Simulation summary

rev-vdW-DF2 run on SiC [P-6m2], +2.4% biaxial strain in the (0001) plane finished: mean atomic volume = 14.4 Å³ per atom [experiment: unstrained SiC (24-layer polytype, R3m): volume 10.37 Å³/atom (diffraction)]
DFT-PBEsol run on orthorhombic KNaBi₂Hf₄O₁₂ [Pmm2], -1% biaxial strain parallel to (100) finished: mean atomic volume = 13.7 Å³ per atom